DFT results

rVV10 predicts that C18H8N4O2 (space group C2/m) has a minimum optical phonon frequency ω_min at the Γ point (imaginary modes negative) of 52.34 cm⁻¹.

PET-OMat-S (machine-learned potential) gives Zr4Ag3Pd5Sn4 (space group P-43m, No. 215) a volume per atom of 18.8 Å³ per atom.

r²SCAN gives NbAl2Co (space group I4/mmm, No. 139) (spins alternating (001) planes) a magnetization M of 0.00 Bohr magnetons per atom.

LDA predicts that C14H8S2 (space group P2_1/c, No. 14) has a ΔHf of 0.01 eV per atom.

LDA gives Ti2AlC MAX phase (-3% uniaxial strain along [1-100]) a volume per atom of 13.0 Å³ per atom.

optB88-vdW gives ordered Ga0.25Al0.75P0.5As0.5 (space group Amm2, No. 38) (-0.8% biaxial strain in the (010) plane) a calculated lowest direct bandgap of 1.433 eV.

GGA-PBEsol predicts that rhombohedral LaNiO3 (+2.4% uniaxial strain along [1-100], other dimensions held) (remark: doubtful: the average over energy may be far from the value at the Fermi level itself, and can even change the other way) has an electronic DOS in a window of about ±0.2 eV centered on the Fermi energy of 0.406 states/eV per atom.

r²SCAN gives Nb5Se4 (space group I4/m) (+1.5% uniaxial strain along [100], other dimensions held) an electronic DOS in a window of about ±0.2 eV centered on the Fermi energy of 0.507 states/eV per atom, an energy relative to the unstrained structure of 2.268 meV/atom and a uniaxial normal stress (compression negative) of 2.568 GPa.

In experiments on unstrained ScN (Fm-3m), the volume is 11.46 Å³/atom (diffraction). r²SCAN gives rock salt ScN (+0.75% biaxial strain in the (110) plane) a volume per atom of 11.5 Å³ per atom.

HSE predicts that K2BaMnV2O8 (space group P-3m1) has a calculated energy gap of 3.86 eV.

r2SCAN+D3(BJ) gives MnI2 (space group C2/m) (on the lattice of MnAt2) a mean nearest-neighbor separation of 2.931 angstrom and an average nearest-neighbor distance at the 3-coordinate I site of 2.936 angstrom.

Measurements on La4Ti3O12 (R-3) at ambient pressure find a band gap of 3.95 eV (powder, diffuse reflectance onset). HSE gives La4Ti3O12 (space group R-3, No. 148) (at 3 GPa) a calculated energy gap of 4.62 eV.

r2SCAN+rVV10 gives TaNbNiAl (space group F-43m) (on the lattice of TaMoNiAl) a magnetization M of 0.00 Bohr magnetons per atom.

PET-OMAD-S+D3(BJ) (machine-learned potential) gives C3H6N2S (space group P2_1/c, No. 14) (at 1 GPa) (remark: doubtful: the cells may differ in a second way, such as a distortion that only some of them made, so their differences needn't come from the stated change) a minimum optical phonon frequency ω_min at the Γ point (imaginary modes negative) of -38.90 cm⁻¹.

r²SCAN gives Sc3Ga (space group P6_3/mmc, No. 194) a cell length a of 6.246 angstrom, a c-axis lattice parameter of 4.986 angstrom, a density of 4.034 g/cm³, a mean nearest-neighbor separation of 3.021 angstrom and a min. NN distance for Ga of 3.040 angstrom.

PET-OMat-S (machine-learned potential) predicts that B3AlAs4 (space group Amm2, No. 38) has a shear modulus (VRH average) of 73.16 GPa, a VRH-averaged elastic modulus E of 177.3 GPa, a Poisson's ratio (Voigt–Reuss–Hill average) of 0.212, an empirical Vickers hardness estimate of 11.05 GPa, a polycrystalline longitudinal sound velocity of 6.636 km s⁻¹ and an aggregate shear-wave velocity VS of 4.012 km s⁻¹.

LAK gives TiPtRu2Si4 (space group Pm, No. 6) (remark: doubtful: it includes the strain energy of another functional's geometry) a ΔHf of -0.57 eV per atom.

PBE0 predicts that ordered Cd0.2Hg0.6Zn0.2Se (space group Imm2, No. 44) has a calculated lowest direct bandgap of 1.063 eV.

SCAN gives GeSe (space group P63/mmc) (+2.4% biaxial strain in the (10-10) plane, other dimensions held) an electronic DOS in a window of about ±0.2 eV centered on the Fermi energy of 0.142 states/eV per atom.

r2SCAN+D3(BJ) gives C14H4S12 (space group P-1) (at 2 GPa) a minimum optical phonon frequency ω_min at the Γ point (imaginary modes negative) of 58.08 cm⁻¹.

HSEsol gives V2PdCu (space group P4/mmm, No. 123) an elastic stiffness c13 of 145.6 GPa, an elastic stiffness c33 of 345.5 GPa, an elastic stiffness c44 of 123.8 GPa and a Poisson's ratio (Voigt–Reuss–Hill average) of 0.338.

GGA-PBEsol predicts that ordered Ga0.5Al0.5P0.75Sb0.25 (space group R3m, No. 160) (remark: without LO-TO splitting) has a highest Γ-point phonon frequency of 434 cm⁻¹.

HSE predicts that VCoNiSi3 (space group R3m) (+1.5% uniaxial strain along [1-100]) has a calculated lowest direct bandgap of 1.301 eV and a median optical transition energy E_med of 3.027 eV.

MACE-MPA-0 (machine-learned potential) predicts that Ba2Mo2PO5 (space group P4/mmm, No. 123) has a volume per atom of 15.9 Å³ per atom.